Computed values

W2S3Se in Pmn2_1, neutral S vacancy (site 2 of 3), vs. pure elements, 24 atoms/cell / PET-OMAD-S+D3(BJ) (machine-learned potential) / energy of formation 3.74 eV
baddeleyite TiO2, (010)-oriented surface, thickness t = 9.7 Å / DFT-PBEsol / electron affinity (EA) 2.18 eV; vs observed: TiO2 (phase not stated): electron affinity = 4 eV
orthorhombic BaBr2 in Pnma, (001)-oriented surface, thickness t = 14.8 Å / DFT-r2SCAN / ⟨dNN⟩ 3.242 Å / slab thickness between the outermost nuclei 13.48 Å / shortest nearest-neighbor distance 3.197 Å
NiCo2Si6 in P-3m1 / SevenNet-l3i5 (machine-learned potential) / average volume per atom 12.9 Å³ per atom
Au2Cu in P-3m1 / DFT-PBE / electronic DOS in a window of about ±0.4 eV centered on the Fermi energy 0.299 states/eV per atom
Al2SbAs in P-4m2 / DFT-PBE / largest normal-mode wavenumber at the simulation cell's Brillouin-zone center 359.9 cm^-1 / ΔH_mix relative to AlSb (F-43m) and AlAs (F-43m) 34.47 meV/atom
K3GaP2 in C2/c / optB88-vdW / conduction-band effective mass 0.33 m_0
MgCdS2 in P3m1 / DFT-r2SCAN / lattice parameter a 4.091 Å / unit cell dimension c 6.627 Å
ilmenite-type MgGeO3 in R-3, neutral O vacancy, 40-atom simulation cell / LAK / calculated largest Eg near the Fermi energy 3.438 eV / calculated occupied-unoccupied gap 3.438 eV; vs observed: undoped MgGeO3 (Pbca): optical gap = 5.68 eV (polycrystal, 295 K, diffuse reflectance)
C15 TaCo2, Zn replacing Co, 1-in-16 replacement / DFT-PBE (remark: doubtful) / total spin moment per cell 2.187 μB
Ge2Si in P3m1, (11-20)-oriented surface, H-capped slab of thickness 4.0 Å / DFT-PBEsol / calculated smallest direct gap 2.058 eV
NaLiTaNbO6 in R3 / MACE-MPA-0 (machine-learned potential) / Debye temperature from elastic wave velocities 460.6 K
CeFeCoGe2 in I-4m2 / DFT-PBE / calculated energy band gap 0.00 eV
MoW2Al in Imm2 / PET-MAD-S 1.6 (machine-learned potential) / compression modulus 210 GPa
Si2GeSn in Pmm2 / PET-OMAD-S (machine-learned potential) / average volume per atom 23.9 Å³ per atom
Ag, slab cut parallel to the (111) plane, thickness ~12 Å, Au replacing the outermost Ag atoms / DFT-r2SCAN / electronic DOS in a window of about ±0.2 eV centered on the Fermi energy 0.280 states/eV per atom
Zr2VN3 in P-3m1, neutral Zr-on-vanadium antisite defect, 24-atom simulation cell / WC (remark: doubtful) / electronic DOS in a window of about ±0.4 eV centered on the Fermi energy 0.440 states/eV per atom
Li2O in Fm-3m, (110) surface, 8.2 Å film / DFT-PBEsol (remark: doubtful: it includes the strain energy of another functional's geometry) / γ_surf 1.01 J m-2
PdNiSi4 in R-3m, neutral Ni-on-Si antisite (next to 1 Ni, 3 Pd and 6 Si), 24-atom cell, from the pure elements / DFT-PBEsol / energy of formation 0.02 eV
TaV2N3 in P-6m2, O substituting for N (next to 6 V), 8.33% O / rSCAN / electronic DOS in a window of about ±0.4 eV centered on the Fermi energy 0.135 states/eV per atom
YScGa4N6 in Cm / SevenNet-l3i5 (machine-learned potential) / compression modulus 150 GPa
YAg3AuIn in R3m / DFT-PBE (remark: doubtful: it includes the strain energy of another functional's geometry) / formation energy from the elements -0.27 eV atom⁻¹
MnSbSe2I in C2/m, Sn substituting for Sb, 16.7% Sn / DFT-r2SCAN / lattice parameter a 13.53 Å / b lattice parameter 4.035 Å / unit cell dimension c 10.22 Å / average distance from the dopant site to its 5 nearest neighbors 2.990 Å / relative variation of the volume per atom -0.219 %
cristobalite-type GeO2 in P4_12_12, (001)-oriented surface, thickness t = 9.1 Å / HSE03 / calculated smallest direct gap 3.465 eV; vs observed: bulk GeO2 (rutile, P42/mnm): band gap = 4.68 eV (10 K, optical absorption)
rock salt AgCl, neutral Ag vacancy, supercell size: 32 atoms, chemical potential limit: Ag-rich / DFT-r2SCAN / energy of formation 0.68 eV
hexagonal close-packed Rh, (0001)-oriented surface, thickness t = 15.2 Å / DFT-PBEsol / calculated energy band gap 0.00 eV; vs observed: bulk Rh (Fm-3m): band gap = 0 eV (a metal, no gap)
LaCuOSe in P4/nmm, (100)-oriented surface, thickness t = 6.0 Å / DFT-PBEsol / ionization potential (IP) 3.35 eV
ThNi2B2C in I4/mmm, Cu replacing Ni, 1-in-10 replacement / DFT-r2SCAN / lattice parameter a 3.686 Å / average distance from the dopant site to its 4 nearest neighbors 2.168 Å / relative variation of the volume per atom 0.604 %
Ga2Al2PNSb2 in P2 / DFT-PBEsol / mass per unit volume 4.764 g/cc / ⟨dNN⟩ 2.206 Å / lattice parameter a 5.484 Å / b lattice parameter 5.386 Å / unit cell dimension c 5.687 Å / β angle of the conventional unit cell 90.97 deg
Sn3SiC4 in P3m1 / SCAN / electronic DOS in a window of about ±0.4 eV centered on the Fermi energy 0.200 states/eV per atom
GaSe, neutral Ga vacancy in a sheet, +2% in-plane biaxial strain, 36-atom supercell / DFT-HSE06 / calculated largest Eg near the Fermi energy 1.251 eV / calculated occupied-unoccupied gap 0.061 eV / largest on-site spin moment 0.042 μB
YInAlGaO6 in R3, Sn substituting for In, 1 in 4 / HSEsol (remark: doubtful) / total spin moment per cell 1 μB